DFT results

## CuCsO$_2$ (Cmcm)
HSE03 results
theoretical band gap: 2.65 eV

## Ni$_4$Pt$_4$GeSi$_7$ (Pm)
AM05 results
theoretical band gap: 0.00 eV

## TaMoW$_2$S$_8$ (P-6m2)
GFN1-xTB (tight binding) results
theoretical band gap: 0.00 eV

## Al$_2$PtIr (P4/mmm), (001)-plane biaxial strain: +3%, cell clamped out of plane
revTPSS results
theoretical band gap: 0.00 eV

## rutile TiO$_2$ (P4$_2$/mnm), under uniaxial strain of +2% in the [001] direction, other dimensions fixed
GW (G0W0 from PBE) results
remark: doubtful: the step to a band edge, which was taken from another method's bands, may not hold here
theoretical band gap: 2.98 eV
lab value: unstrained TiO2 (rutile, P42/mnm): band gap 3.0 eV (direct)

## BaPbZr2O6 (P4/mmm)
HSE06@PBE results
theoretical band gap: 4.85 eV

## SnMgSb$_2$ (R3m)
PBE results
theoretical band gap: 0.00 eV

## K$_2$As$_2$SnS$_6$ (P-3)
HSE03 results
theoretical band gap: 1.89 eV
lab value: band gap 1.89 eV (powder, diffuse reflectance)

## MoTiGeSi$_3$ (C2), -2.25% biaxial strain parallel to (001)
SCAN results
theoretical band gap: 0.00 eV

## PbSnSSe (Amm2), -1% uniaxial strain along [100]
r2SCAN+rVV10 results
theoretical band gap: 0.77 eV

## Tl$_3$AsSe$_3$ (R3m), under an applied pressure of 2 GPa
GW (G0W0 from PBE) results
theoretical band gap: 0.77 eV
lab value: Tl3AsSe3 (R3m) at ambient pressure: band gap 1.3 eV

## Hf$_2$SrBaO$_6$ (P4/mmm), +1.5% biaxial strain parallel to (001)
GLLB-SC results
theoretical band gap: 6.60 eV

## Ti$_2$Ba$_2$N$_3$F$_3$ (P-4m2)
PBE results
theoretical band gap: 1.38 eV

## Ni4SiGe3 (Pm), on the lattice of Pt4SiGe3
PBEsol results
theoretical band gap: 0.00 eV

## Zn3InScO6 (R3m), on the lattice of Zn3InAlO6
r2SCAN+D3(BJ) results
theoretical band gap: 2.03 eV

## TaSiC2 (R3m), -2.4% uniaxial strain along [1-100], other dimensions held
rVV10 results
theoretical band gap: 0.00 eV

## AlOCl (Pmmn)
HSE06@PBE results
theoretical band gap: 7.27 eV

## Y$_2$PCl$_3$ (P4/mmm), -3% biaxial strain parallel to (100)
PBEsol results
theoretical band gap: 0.00 eV

## PtIrGeSi (Pm), +3% biaxial strain parallel to (001)
LAK results
theoretical band gap: 0.00 eV

## ordered WS$_{0.5}$Se$_{1.5}$, 2D slab
HSE03 results
theoretical band gap: 1.91 eV

## ordered Hf$_{0.8}$Zr$_{0.2}$N (R-3m)
LAK results
theoretical band gap: 0.00 eV

## NbTaLi$_2$O$_6$ (Amm2), under an applied pressure of 20 GPa
rSCAN results
theoretical band gap: 3.78 eV

## GeSiO4 (Cmmm)
HSE06 results
theoretical band gap: 4.68 eV

## SnMgO$_3$ (Pm-3m)
GW (G0W0 from PBEsol) results
theoretical band gap: 2.11 eV
lab value: SnMgO3 (phase not stated): optical gap 3.38 eV (film, direct allowed, spray-deposited from 1:1 Mg:Sn solution, annealed at 500 C, Tauc plot)